{"compound": "FeCoS2", "space_group": "P-4m2, No. 115", "method": "LDA", "volume [Å³/atom]": 15}
{"compound": "AsScSeTe2", "space_group": "R-3m, No. 166", "method": "rVV10", "bulk modulus [GPa]": 35}
{"compound": "PtAu2In", "space_group": "P4/mmm", "method": "MACE-MPA-0 (machine-learned potential)", "E_f [eV atom⁻¹]": -0.2}
{"compound": "BaSrPdAg", "space_group": "Amm2, No. 38", "system": "+1% biaxial strain in the (001) plane", "method": "HSE", "remark": "without LO-TO splitting", "highest Γ-point phonon frequency [1/cm]": 120}
{"compound": "In3Al2As5", "space_group": "R3m, No. 160", "system": "+1.5% uniaxial strain along [0001]", "method": "GGA-PBEsol", "volume [Å³/atom]": 26}
{"compound": "Ti5Ga", "space_group": "Cmmm, No. 65", "system": "+3% uniaxial strain along [001]", "method": "SevenNet-0 (machine-learned potential)", "remark": "doubtful: it relaxed to a cell whose proportions differ from the given one's by over 8%", "volume [Å³/atom]": 17}
{"compound": "L12 Ni3Sn", "space_group": "Pm-3m, No. 221", "method": "GGA-PBEsol", "remark": "doubtful", "electron-phonon resistivity at 300 K [μΩ-cm]": 33, "measured": "Ni3Sn (P63/mmc): resistivity = 6.5 μΩ cm (single crystal, 300 K, resistivity with current along c)"}
{"compound": "Hf2MnPd", "space_group": "Fm-3m, No. 225", "method": "PET-OMat-S (machine-learned potential)", "polycrystalline longitudinal elastic wave velocity vl [km/s]": 4.146, "transverse sound velocity vt of the polycrystalline aggregate [km/s]": 1.949, "Debye characteristic temperature from elastic data [K]": 254.2}
{"compound": "4H-SnS2", "space_group": "P63mc", "system": "+5.4% shear strain between [0001] and [1-100]", "method": "rVV10", "lowest zone-center optical phonon frequency (negative if imaginary) [1/cm]": 22.99}
{"compound": "Ag2HgSnS2TeSe", "space_group": "P1, No. 1", "method": "MACE-MPA-0 (machine-learned potential)", "arithmetic mean of the Voigt and Reuss shear moduli [GPa]": 10.83, "polycrystalline Young's modulus (Hill) [GPa]": 29.70, "ω_max(Γ) of the simulation cell [1/cm]": 277.1, "ΔH_mix relative to Ag2HgSnS2Se2 (C2) and Ag2HgSnS2Te2 (C2) [meV atom⁻¹]": 1.234, "Hill-averaged Poisson ratio": 0.372, "polycrystalline longitudinal elastic wave velocity vl [km/s]": 3.011}
{"compound": "ScHfP2", "space_group": "R-3m, No. 166", "method": "LAK", "volume [Å³/atom]": 19}
{"compound": "Mo3Ru4Al", "space_group": "Cmmm, No. 65", "method": "r²SCAN", "density [g/cm^3]": 10.48, "mean nearest-neighbour (NN) spacing [Å]": 2.584, "unit cell dimension a [Å]": 6.741, "length of lattice vector b [Å]": 11.69, "unit cell dimension c [Å]": 2.892, "Mo-site bond distance averaged over the first neighbor shell [Å]": 2.826}
{"compound": "BaGeAs2O8", "space_group": "C2/m", "method": "SevenNet-l3i5+D3(BJ) (machine-learned potential)", "remark": "without LO-TO splitting", "highest Γ-point phonon frequency [1/cm]": 882}
{"compound": "AlPbO3", "space_group": "P-31m, No. 162", "system": "-1% uniaxial strain along [11-20]", "method": "r²SCAN", "volume [Å³/atom]": 15}
{"compound": "In3Al2P5", "space_group": "I-4m2, No. 119", "method": "r2SCAN+D4", "total (electronic + ionic) dielectric constant": 11}
{"compound": "ScZr4Cd", "space_group": "Cmmm, No. 65", "system": "on the lattice of ScZr4In", "method": "GGA-PBEsol", "lowest zone-center optical phonon frequency (negative if imaginary) [1/cm]": 95.64}
{"compound": "Ru4Al3Sn", "space_group": "Im-3m", "method": "PET-OMAD-S (machine-learned potential)", "transverse sound velocity vt of the polycrystalline aggregate [km/s]": 3.374, "Debye characteristic temperature from elastic data [K]": 465.1}
{"compound": "CdGePSb", "space_group": "I2_12_12_1, No. 24", "method": "HSE", "computed energy band gap [eV]": 0.5}
{"compound": "HgCN2", "space_group": "I-42d, No. 122", "method": "r²SCAN", "directionally averaged hole effective mass (harmonic mean) [mₑ]": 1.165}
{"compound": "YAl3N4", "space_group": "I-42m, No. 121", "method": "GGA-PBEsol", "lowest zone-center optical phonon frequency (negative if imaginary) [1/cm]": 233.6, "⟨ε∞⟩": 5.677, "n_avg (long-wavelength limit, mean over directions)": 2.383, "signed birefringence (nε − nω)": 0.018}
{"compound": "Zn3Zr2TiN6", "space_group": "C2/m, No. 12", "method": "GGA-PBEsol", "remark": "without LO-TO splitting", "highest Γ-point phonon frequency [1/cm]": 676}
{"compound": "AuSbAs2", "space_group": "I-42d", "method": "HSE", "E_f [eV atom⁻¹]": 0.1}
{"compound": "K2LiScI2Br4", "space_group": "I4/m, No. 87", "system": "+1.5% biaxial strain in the (110) plane", "method": "r²SCAN", "remark": "without LO-TO splitting", "highest Γ-point phonon frequency [1/cm]": 266}
{"compound": "Cs2KCl3", "space_group": "P-3m1, No. 164", "method": "MS0", "E_f [eV atom⁻¹]": -2.1}
{"compound": "Heusler MnRh2Sn", "space_group": "Fm-3m, No. 225", "method": "r²SCAN", "volume [Å³/atom]": 15, "measured": "volume = 15.27 Å³/atom (diffraction)"}
{"compound": "SnGeS4", "space_group": "I-4", "method": "HSE", "lowest zone-center optical phonon frequency (negative if imaginary) [1/cm]": 83.74}
{"compound": "AgCu2VSe4", "space_group": "P-42m", "method": "GGA-PBEsol", "remark": "doubtful", "total (electronic + ionic) dielectric constant": 9}
{"compound": "Mg5Y", "space_group": "Cmmm, No. 65", "system": "+3.6% shear strain between [001] and [100]", "method": "r²SCAN", "density of states N(E) averaged over approximately EF ± 0.2 eV [states/eV per atom]": 0.548, "E_strain [meV atom⁻¹]": 3.271, "σ_shear [GPa]": 1.209}
{"compound": "OsTeSe", "space_group": "Pmn21", "system": "on the lattice of FeTeSe", "method": "r2SCAN50", "computed energy band gap [eV]": 3.3}
{"compound": "K2HfRuO6", "space_group": "Fm-3m, No. 225", "method": "GGA-PBEsol", "remark": "doubtful", "E_f [eV atom⁻¹]": -2.0}
{"compound": "La2AgZn3", "space_group": "P-6m2, No. 187", "method": "PET-OMAD-S (machine-learned potential)", "remark": "doubtful: it relaxed to a cell whose proportions differ from the given one's by over 8%", "lowest zone-center optical phonon frequency (negative if imaginary) [1/cm]": 46.27}
{"compound": "Ca2AuCu", "space_group": "Amm2, No. 38", "method": "LAK", "density of states N(E) averaged over approximately EF ± 0.2 eV [states/eV per atom]": 0.519, "Fermi velocity averaged over the Fermi surface [10⁵ m/s]": 5.449}